Computed values

BaAgSn [P4/nmm], Ag_{Sn} (q = 0) center, 24-atom cell, chemical potentials of the pure elements / DFT-PBEsol / formation enthalpy 0.96 eV
CdCrF6 [R-3] / r2SCAN+rVV10 / maximum atom-resolved spin moment 1.723 μB
Ga8PAs4Sb3 [Cm], V_{Ga} (q = 0) center (site 5 of 8), 32-atom simulation cell / r2SCAN+D3(BJ) (remark: doubtful) / total spin magnetic moment of the cell 0.119 μB / maximum atom-resolved spin moment 0.014 μB
Rb2CuTaS4 [Fddd], (100) surface, 5.5 Å film / hybrid DFT (HSE06) / theoretical Eg^dir 1.493 eV
ScBiO3 [P21/c], (100) slab, thickness t = 13.0 Å / DFT (r2SCAN) / theoretical Eg^dir 3.378 eV
BaPd5 [P6/mmm] / DFT (r2SCAN) / cell parameter a 5.546 Å / c 4.363 Å; vs measured: a = 5.49, c = 4.34 Å (quoted from Pearson's handbooks)
Sc3Si [Pnma], (100) surface, 10.7 Å film / DFT-PBEsol / near-Fermi-level density of states (DOS, window half-width ≈ 0.2 eV) 1.388 states/eV per atom
Fe3Pt4Cu [P4/mmm], Cr_{Fe} center (site 1 of 2), Cr doping level: 16.7% / DFT (r2SCAN) / near-Fermi-level density of states (DOS, window half-width ≈ 0.4 eV) 0.648 states/eV per atom / spin polarization ratio near the Fermi energy -21.69 % / total spin magnetic moment of the cell 21.7 μB / maximum atom-resolved spin moment 3.394 μB